Calculated properties

At the GGA-PBEsol level, spinel Na<sub>2</sub>WO<sub>4</sub> shows a cell parameter a of 9.122 Å. When Na2WO4 (Fd-3m) is measured, a = 9.13 Å (298 K, time-of-flight neutron powder diffraction).
According to HSE, an antimony atom occupying a selenium lattice site (SbSe) in LiH<sub>2</sub>SeI [Pmma, no. 51] (1 of 8 replaced) (remark: doubtful: the result may have an error that comes from the set-up or the analysis) has a highest spin magnetic moment among all atomic sites of 0.072 Bohr magnetons.